How well do first-principles methods describe C6H10N20O6 (P-1)?

Volume
- calculated, r2SCAN+rVV10: 9.51 Å³/atom
- lab: 9.89 Å³/atom (173 K, diffraction)